DFT results

compound & space group & method & remark & result & measured \\
\hline
MnCoNiAl & F-43m & r²SCAN & - & maximum atomic magnetic moment μ$_{max}$ 3.34 μ_B; saturation magnetisation μ_0M_s 1.24 T; unsigned degree of spin polarisation at E$_F$ 100 %; FM stabilisation energy against the most favourable competing order 149 meV per magnetic atom & MnCoNiAl (alloy, Pm-3m): saturation moment per atom = 1.225 μB (magnetometry) \\
CeAu4Bi & P63mc & r²SCAN & the magnetic order is undecided & maximum atomic magnetic moment μ$_{max}$ 1.05 μ_B; saturation magnetisation μ_0M_s 0.00 T; unsigned degree of spin polarisation at E$_F$ 0.0 %; FM stabilisation energy against the most favourable competing order 0.0 meV per magnetic atom & - \\
K$_2$VF$_5$ & P4/mmm & r2SCAN+U & - & maximum atomic magnetic moment μ$_{max}$ 1.51 μ_B; saturation magnetisation μ_0M_s 0.00 T; FM stabilisation energy against the most favourable competing order -15 meV per magnetic atom & - \\
MnTiO$_4$ & P2/c & r2SCAN+U & - & maximum atomic magnetic moment μ$_{max}$ 2.59 μ_B; saturation magnetisation μ_0M_s 0.00 T; FM stabilisation energy against the most favourable competing order -3 meV per magnetic atom & - \\
Y$_2$Co$_9$Ni$_8$ & R-3m & r²SCAN & - & maximum atomic magnetic moment μ$_{max}$ 1.91 μ_B; saturation magnetisation μ_0M_s 0.94 T; unsigned degree of spin polarisation at E$_F$ 57 %; FM stabilisation energy against the most favourable competing order 114 meV per magnetic atom & - \\
KCrVF$_6$ & P6$_3$mc & r2SCAN+U & - & maximum atomic magnetic moment μ$_{max}$ 2.36 μ_B; saturation magnetisation μ_0M_s 0.00 T; FM stabilisation energy against the most favourable competing order -61.5 meV per magnetic atom & - \\
NiTeO3 & R-3 & r2SCAN+rVV10 & - & maximum atomic magnetic moment μ$_{max}$ 1.62 μ_B; saturation magnetisation μ_0M_s 0.00 T; FM stabilisation energy against the most favourable competing order -17.9 meV per magnetic atom & NiTeO3 (Pnma): ordered moment = 1.88 μB (for Ni, along b, 2.5 K, neutron powder diffraction) \\
Zr$_2$Cr$_3$Ni & Cmcm & r2SCAN+rVV10 & - & maximum atomic magnetic moment μ$_{max}$ 2.54 μ_B; saturation magnetisation μ_0M_s 0.28 T; unsigned degree of spin polarisation at E$_F$ 15 %; FM stabilisation energy against the most favourable competing order -164 meV per magnetic atom & - \\
Na$_2$GeReO$_6$ & P2$_1$/c & r²SCAN & - & maximum atomic magnetic moment μ$_{max}$ 0.44 μ_B; saturation magnetisation μ_0M_s 0.11 T; unsigned degree of spin polarisation at E$_F$ 100 %; FM stabilisation energy against the most favourable competing order 10 meV per magnetic atom & - \\
ZnCo$_7$O$_8$ & P3m1 & r2SCAN+U & - & maximum atomic magnetic moment μ$_{max}$ 2.48 μ_B; saturation magnetisation μ_0M_s 0.18 T; FM stabilisation energy against the most favourable competing order -40 meV per magnetic atom & - \\
AcNpO$_4$ & P2$_1$/c & PBEsol & the magnetic order is undecided & maximum atomic magnetic moment μ$_{max}$ 1.70 μ_B; saturation magnetisation μ_0M_s 0.25 T; FM stabilisation energy against the most favourable competing order 1 meV per magnetic atom & - \\
YFe$_2$Co & R-3m & r²SCAN & - & maximum atomic magnetic moment μ$_{max}$ 2.76 μ_B; saturation magnetisation μ_0M_s 1.12 T; unsigned degree of spin polarisation at E$_F$ 18 %; FM stabilisation energy against the most favourable competing order 98 meV per magnetic atom & - \\